Simulation summary

Task: estimate the DFT (PBE) result for orthorhombic Pb$_2$ZrTiO$_6$ (space group Pmm2).
Answer: lattice constant a 4.066 Å, lattice constant b 5.776 Å, lattice constant c 5.943 Å, density 7.727 g/cm³ and mean distance to the nearest neighbour 2.050 Å

Task: estimate the DFT (PBE) result for orthorhombic InNbS$_4$ (space group Cmmm).
Answer: lattice constant a 8.423 Å, lattice constant b 9.008 Å, lattice constant c 3.646 Å, density 4.033 g/cm³, mean distance to the nearest neighbour 2.471 Å and shortest distance from In to its first shell of neighbours 2.525 Å

Task: estimate the DFT (PBEsol) result for rhombohedral YAlO$_3$ (space group R$\bar{3}$c) (+0.75% biaxial strain in the (0001) plane).
Answer: lattice constant a 5.296 Å, lattice constant c 12.55 Å, density 5.357 g/cm³, mean distance to the nearest neighbour 1.965 Å, shortest distance from Al to its first shell of neighbours 1.897 Å and longest distance from Al to its first shell of neighbours 1.897 Å
Experimentally, unstrained YAlO3 (orthorhombic perovskite, Pnma) has a density of 5.35 g/cm³.

Task: estimate the rev-vdW-DF2 result for GeBi2Sb2Te7 (space group P-3m1).
Answer: lattice constant a 4.351 Å, lattice constant c 23.91 Å, density 6.893 g/cm³, mean distance to the nearest neighbour 3.060 Å, shortest distance from Ge to its first shell of neighbours 3.017 Å and longest distance from Ge to its first shell of neighbours 3.017 Å

Task: estimate the DFT (PBEsol) result for orthorhombic WMoNi$_2$ (space group Pmm2) (+1.6% biaxial strain in the (100) plane).
Answer: lattice constant a 2.588 Å, lattice constant b 4.312 Å, lattice constant c 4.689 Å, density 12.61 g/cm³, mean distance to the nearest neighbour 2.588 Å and shortest distance from W to its first shell of neighbours 2.588 Å

Task: estimate the DFT (PBE) result for L12 PdCu$_3$.
Answer: lattice constant a 3.713 Å, density 9.635 g/cm³ and mean distance to the nearest neighbour 2.626 Å
In the lab, it shows a = 3.65 Å (L1_2).

Q: What does rev-vdW-DF2 give for trigonal MnSnN$_2$ (space group P3m1)?
A: The lattice constant a is 3.150 Å, the lattice constant c is 6.852 Å, the density is 5.688 g/cm³, the mean distance to the nearest neighbour is 1.930 Å, the shortest distance from N to its first shell of neighbours is 1.825 Å and the longest distance from N to its first shell of neighbours is 1.871 Å.

Task: estimate the DFT (PBE) result for hexagonal Sc$_2$Co$_3$Si (space group P6$_3$/mmc).
Answer: lattice constant a 5.018 Å and lattice constant c 7.480 Å
Measurements on Sc2Co3Si (P63/mmc) find a = 4.945, c = 7.91 Å (diffraction).

Q: What does DFT (PBEsol) give for Mg2CdZnO4 (space group P4mm) (+0.8% uniaxial strain along [110])?
A: The lattice constant a is 3.116 Å, the lattice constant c is 8.756 Å, the density is 5.674 g/cm³, the mean distance to the nearest neighbour is 2.091 Å, the shortest distance from O to its first shell of neighbours is 2.030 Å and the longest distance from O to its first shell of neighbours is 2.384 Å.

Task: estimate the DFT (PBEsol) result for HfTiN (space group Cmmm) (-1% biaxial strain in the (100) plane).
Answer: lattice constant a 6.993 Å, lattice constant b 7.433 Å, lattice constant c 3.096 Å, density 9.922 g/cm³, mean distance to the nearest neighbour 2.115 Å and shortest distance from N to its first shell of neighbours 2.083 Å

Q: What does DFT (PBEsol) give for HInO2 (space group Pmn21) (+3% uniaxial strain along [001])?
A: The lattice constant a is 3.273 Å, the lattice constant b is 4.508 Å, the lattice constant c is 5.453 Å, the density is 6.102 g/cm³, the mean distance to the nearest neighbour is 1.434 Å and the shortest distance from O to its first shell of neighbours is 1.076 Å.
As measured, HInO2 (Pmn21) has a = 3.27, b = 4.56, c = 5.26 Å (diffraction, on the paper's own axes). As measured, unstrained HInO2 (Pmn21) has a density of 6.25 g/cm³ (X-ray density).

Task: estimate the DFT (r2SCAN) result for monoclinic HfTiGe$_2$Si$_2$ (space group C2) (-1.6% uniaxial strain along [001]).
Answer: lattice constant a 5.012 Å, lattice constant b 8.622 Å, lattice constant c 4.993 Å, density 7.522 g/cm³, mean distance to the nearest neighbour 2.603 Å and shortest distance from Ti to its first shell of neighbours 2.621 Å

Q: What does DFT (PBE) give for KNbS3 (space group R3m) (+0.75% uniaxial strain along [0001])?
A: The lattice constant a is 6.911 Å, the lattice constant c is 8.770 Å, the density is 3.133 g/cm³, the mean distance to the nearest neighbour is 2.512 Å, the shortest distance from S to its first shell of neighbours is 2.276 Å and the longest distance from S to its first shell of neighbours is 2.276 Å.

Q: What does DFT (PBE) give for hexagonal Li$_3$Ti$_3$Co$_6$Pd (space group P6$_3$/mmc)?
A: The lattice constant a is 4.739 Å and the lattice constant c is 17.55 Å.

Q: What does DFT (PBEsol) give for hexagonal TaW$_4$C$_5$ (space group P$\bar{6}$m2) (+1.5% biaxial strain in the (0001) plane)?
A: The lattice constant a is 2.966 Å, the lattice constant c is 14.12 Å, the density is 15.07 g/cm³, the mean distance to the nearest neighbour is 2.205 Å, the shortest distance from W to its first shell of neighbours is 2.185 Å and the longest distance from W to its first shell of neighbours is 2.224 Å.

Q: What does DFT (PBEsol) give for rhombohedral ScBiFe$_2$O$_6$ (space group R3) (no spin)?
A: The lattice constant a is 5.266 Å, the lattice constant c is 12.94 Å, the density is 7.400 g/cm³ and the mean distance to the nearest neighbour is 1.974 Å.

Task: estimate the DFT (PBE) result for CsSbP2 (space group Fd-3m).
Answer: lattice constant a 11.50 Å, density 2.766 g/cm³ and mean distance to the nearest neighbour 3.059 Å

Task: estimate the DFT (PBE) result for orthorhombic VCoSi (space group Pnma) (+1% biaxial strain in the (001) plane).
Answer: lattice constant a 6.017 Å, lattice constant b 3.587 Å, lattice constant c 6.776 Å, density 6.266 g/cm³, mean distance to the nearest neighbour 2.340 Å and shortest distance from Co to its first shell of neighbours 2.250 Å
When VCoSi (Pnma) is measured, a = 5.941 Å (powder, Guinier X-ray diffraction, on the paper's own axes).

Q: What does DFT (PBEsol) give for orthorhombic Ta$_2$O$_5$ (space group Pmmn) (-1% biaxial strain in the (100) plane)?
A: The lattice constant a is 3.872 Å, the lattice constant b is 12.88 Å, the lattice constant c is 3.828 Å, the density is 7.684 g/cm³, the mean distance to the nearest neighbour is 1.929 Å and the shortest distance from Ta to its first shell of neighbours is 1.896 Å.
As measured, unstrained Ta2O5 (phase not stated) has a density of 8.2 g/cm³ (printed as specific gravity).

Q: What does PBE+D3(BJ) give for trigonal TiW$_2$MoS$_8$ (space group P3m1)?
A: The lattice constant a is 3.183 Å, the lattice constant c is 23.99 Å, the density is 6.061 g/cm³, the mean distance to the nearest neighbour is 2.406 Å, the shortest distance from W to its first shell of neighbours is 2.412 Å and the longest distance from W to its first shell of neighbours is 2.413 Å.

Task: estimate the PBE+D3(BJ) result for SnPtS4 (space group P-3m1) (+1.5% biaxial strain in the (0001) plane).
Answer: lattice constant a 3.670 Å, lattice constant c 10.38 Å, density 6.063 g/cm³, mean distance to the nearest neighbour 2.499 Å, shortest distance from Sn to its first shell of neighbours 2.581 Å and longest distance from Sn to its first shell of neighbours 2.581 Å

Task: estimate the DFT (PBE) result for W2MoO9 (space group Cmmm).
Answer: lattice constant a 5.416 Å, lattice constant b 16.25 Å, lattice constant c 3.829 Å, density 5.989 g/cm³, mean distance to the nearest neighbour 1.913 Å and shortest distance from W to its first shell of neighbours 1.915 Å

Q: What does PBE+D3(BJ) give for W2Mo2S3Se5 (space group P3m1) (at 8 GPa)?
A: The lattice constant a is 3.158 Å, the lattice constant c is 23.64 Å, the density is 8.545 g/cm³, the mean distance to the nearest neighbour is 2.442 Å, the shortest distance from W to its first shell of neighbours is 2.389 Å and the longest distance from W to its first shell of neighbours is 2.509 Å.

Task: estimate the DFT-LDA result for tetragonal RbNaPb$_2$Cl$_6$ (space group P4/mmm).
Answer: lattice constant a 5.491 Å, lattice constant c 11.01 Å, density 3.678 g/cm³ and mean distance to the nearest neighbour 2.972 Å

Task: estimate the rev-vdW-DF2 result for hexagonal TiMo$_2$ReTe$_8$ (space group P$\bar{6}$m2) (at 1 GPa).
Answer: lattice constant a 3.597 Å, lattice constant c 27.21 Å, density 7.879 g/cm³, mean distance to the nearest neighbour 2.736 Å, shortest distance from Mo to its first shell of neighbours 2.740 Å and longest distance from Mo to its first shell of neighbours 2.750 Å

Q: What does DFT (PBEsol) give for tetragonal GeSb$_2$Te$_4$ (space group I$\bar{4}$m2)?
A: The lattice constant a is 6.017 Å, the lattice constant c is 11.87 Å, the density is 6.385 g/cm³, the mean distance to the nearest neighbour is 2.968 Å, the shortest distance from Sb to its first shell of neighbours is 3.009 Å and the longest distance from Sb to its first shell of neighbours is 3.041 Å.
When GeSb2Te4 (stable, layered, R-3m) is measured, the density is 6.467 g/cm³ (calculated from lattice parameters).

Task: estimate the DFT (r2SCAN) result for orthorhombic Ba$_3$Al$_2$Sn$_2$ (space group Immm) (+2.4% biaxial strain in the (001) plane).
Answer: lattice constant a 4.722 Å, lattice constant b 5.406 Å, lattice constant c 20.43 Å, density 4.479 g/cm³, mean distance to the nearest neighbour 3.109 Å and shortest distance from Al to its first shell of neighbours 2.538 Å
Measurements on Ba3Al2Sn2 (Immm) find a = 4.594, b = 5.23, c = 20.634 Å (diffraction, on the paper's own axes).

Task: estimate the DFT (PBEsol) result for tetragonal SnSi$_2$ (space group I$\bar{4}$m2).
Answer: lattice constant a 4.100 Å, lattice constant c 17.43 Å, density 3.963 g/cm³, mean distance to the nearest neighbour 2.487 Å, shortest distance from Sn to its first shell of neighbours 2.562 Å and longest distance from Sn to its first shell of neighbours 2.571 Å

Q: What does DFT (PBE) give for orthorhombic Ga$_3$AlP$_2$As$_2$ (space group Amm2)?
A: The lattice constant a is 3.976 Å, the lattice constant b is 7.950 Å, the lattice constant c is 11.25 Å, the density is 4.185 g/cm³ and the mean distance to the nearest neighbour is 2.418 Å.

Q: What does DFT (PBEsol) give for hexagonal Laves phase CaMg$_2$ (remark: doubtful: the k-mesh, or the interpolation on it, may be too coarse)?
A: The lattice constant a is 6.228 Å and the lattice constant c is 9.862 Å.
Measurements on it find a = 6.23, c = 10.12 Å (hexagonal, phase in as-cast multiphase Mg-Ca-Mn-Zr-Y alloy, XRD).

Task: estimate the DFT (PBE) result for monoclinic SrHfSb$_6$ (space group Cm) (at 1.5 GPa).
Answer: lattice constant a 9.299 Å, lattice constant b 8.488 Å, lattice constant c 5.923 Å, density 7.395 g/cm³, mean distance to the nearest neighbour 2.982 Å and shortest distance from Hf to its first shell of neighbours 2.961 Å

Task: estimate the DFT-LDA result for hexagonal MnPtGa (space group P6$_3$/mmc) (-2.4% biaxial strain in the (0001) plane).
Answer: lattice constant a 4.157 Å, lattice constant c 5.355 Å, density 13.25 g/cm³, mean distance to the nearest neighbour 2.493 Å, shortest distance from Mn to its first shell of neighbours 2.677 Å and longest distance from Mn to its first shell of neighbours 2.748 Å
As measured, unstrained MnPtGa (P63/mmc) has a = 4.331, c = 5.574 Å (300 K, neutron powder diffraction).